Calculated properties

According to B3LYP, TiBaSi3O9 in P-6c2 has a C33 of 220 GPa, a C44 of 59.2 GPa and a C66 of 63.1 GPa.
According to revTPSS, γ-Ge3N4 in Fd-3m has a C33 of 374 GPa, a C44 of 218 GPa and a C66 of 218 GPa.
According to vdW-DF3-opt2, rock salt EuO has a C33 of 232 GPa, a C44 of 56.3 GPa and a C66 of 56.3 GPa. In experiments on it, the C44 is 54 GPa (ultrasonic velocity).
According to AM05, HoMnO3 in P63cm has a C33 of 335 GPa, a C44 of 94.8 GPa and a C66 of 58.8 GPa.